Computed values

Crystal, Symmetry, Theory, Remark, Cell volume per atom [A^3/atom], measured
D019 TiCo3, -, r²SCAN, doubtful, 12, TiCo3 (Pm-3m): volume = 11.80 Å³/atom (diffraction)
PdZn3, I4/mmm, PBEsol, -, 14, -
WP2, Cmc21, PET-OMAD-S (machine-learned potential), -, 15, volume = 14.64 Å³/atom (diffraction)
Hf5NbB4, P4/m, r²SCAN, -, 14, -